According to MACE-MPA-0 (machine-learned potential), orthorhombic tridymite (SiO2) in C2221 has a volume of 16 Å³ per atom. As measured, it has a volume of 15.08 Å³/atom (diffraction).
According to DFT (LDA), CrPt2CoO4 in No. 2 ((010) biaxial strain, ε = +2.4%) has a density of states within about 0.4 eV of the Fermi level of 0.380 states/eV per atom and a largest spin moment on one atom of 2.508 μB.
According to DFT-r2SCAN, GaAl5P3As3 in No. 156 ((0001) biaxial strain, ε = +1%) has a mean electron mass of 0.35 electron masses.
At the DFT-PBEsol level, Ba2PbOsO6 in Fm-3m (at 3 GPa) shows a lattice constant a of 8.522 Å, a density of 8.245 g/cm³, a mean distance to the nearest neighbour of 2.173 Å and a mean distance from the Pb site to its 6 nearest neighbours of 2.356 Å.